At the MACE-MPA-0 (machine-learned potential) level, a neutral vacancy on the Si sublattice in Ge3Si3N8 [P-6, no. 174] (28-atom cell, chemical potentials of the pure elements) shows a ΔEf of 11.43 eV. According to DFT-PBEsol, Y2Sc3InN6 [C2/m, no. 12] has a volume per atom of 12.5 Å3/atom. According to DFT-PBEsol, a MnFeCo2(010) slab [Immm, no. 71] (thickness t = 6.1 Å) has a total magnetic moment per atom of 2.40 μB per atom. At the BLYP level, Ti4TaSiGe6 [P2] shows a volume per atom of 17.3 Å3/atom. At the DFT-PBEsol level, L12 AgPt3 [Pm-3m, no. 221] shows a DOS within ~0.2 eV of EF of 0.909 states/eV per atom and a Fermi velocity averaged over the Fermi surface of 4.321 10⁵ m/s. According to hybrid DFT (HSE06), a SnGeTe2(010) slab [Cm, no. 8] (thickness t = 8.6 Å) has a CBM depth below vacuum of 3.88 eV. According to DFT-PBEsol, a SrLaPd4As4(010) slab [C2/m, no. 12] (thickness t = 6.5 Å) has a surface energy γ of 1.07 J m⁻². According to RPBE, HfNbN2 [P3m1, no. 156] has a DOS within ~0.4 eV of EF of 0.351 states/eV per atom. According to DFT-PBE, the (100) surface of Pt5PdSi3 [C2] (18.4 Å film) (remark: doubtful) has a DOS within ~0.2 eV of EF of 0.371 states/eV per atom. According to DFT-PBEsol, a neutral Sr vacancy in SrTiO3 [R3m] (35-atom cell) has an average outward displacement of the defect's nearest neighbors of 0.079 Å and a largest atomic shift in the host crystal of 0.100 Å. At the MACE-MPA-0 (machine-learned potential) level, Zn3CdSSeTe2 [Pmm2, no. 25] shows a ΔEf of -0.57 eV/atom. At the hybrid DFT (HSE06) level, a sheet of MnZnBr4 [P2/m] (2 layers) shows an ionization potential of 7.23 eV. According to DFT-PBE, GeSi13 [R3m, no. 160] has a ΔEf of 0.01 eV/atom. At the WC level, a neutral Rh interstitial in Al2Rh [P4/mmm] (24-atom cell) shows a DOS within ~0.4 eV of EF of 0.353 states/eV per atom. According to DFT-PBE, BaSrTiSnO6 [Pmmm] has an electron band mass of 0.39 m_e. At the DFT (r2SCAN) level, a face-centered cubic Ru(111) slab (thickness t = 17.6 Å) shows a DOS within ~0.2 eV of EF of 1.186 states/eV per atom. At the PBEsol+D3(BJ)-ATM+SOC level, 3R-WS2 [R3m] shows a harmonic average of the effective mass of holes over crystal directions of 0.552 m_e. Measurements on WS2 (single layer, P63/mmc) find a hole mass of 0.4 m_e (monolayer, film, 110 K, ARPES). At the DFT-PBEsol level, a neutral native B interstitial in CrB-type TaB (28-atom cell, Ta-rich growth conditions) shows a ΔEf of 5.79 eV. At the DFT (LDA) level, the (010) surface of InGaAlBSb4 [Cm] (6.4 Å film) shows an ionization potential of 4.98 eV. According to DFT-PBEsol, a GeSiN2O(001) slab [P21, no. 4] (thickness t = 14.4 Å) has a surface energy γ of 1.58 J m⁻². At the PBE+D3(BJ) level, a sheet of PtS2 [P-3m1] (1 layer) shows an ionization potential of 6.34 eV. At the DFT-PBEsol level, In substituting for Li (next to 4 Bi and 4 Li) in cubic Li3Bi [Fm-3m] (2.08% In) shows a lattice constant a of 6.724 Å, a ⟨d⟩ from the doped site to its 8 NNs of 3.027 Å and a lattice volume change on a per-atom basis of 2.249 %. According to DFT-PBE, a Li2HfF6(11-20) slab [P-31m, no. 162] (thickness t = 5.0 Å) has a mean nearest-neighbour distance of 1.939 Å, a separation of the film's two opposite outermost atomic planes of 3.560 Å and a separation of the closest pair of atoms of 1.883 Å. According to DFT-PBE, a neutral vacancy on the C sublattice (site 5 of 6) in GeSi6C6Sn [Cm, no. 8] (calculated in a cell of 42 atoms) has an average outward displacement of the defect's nearest neighbors of -0.012 Å and a largest atomic shift in the host crystal of 0.199 Å.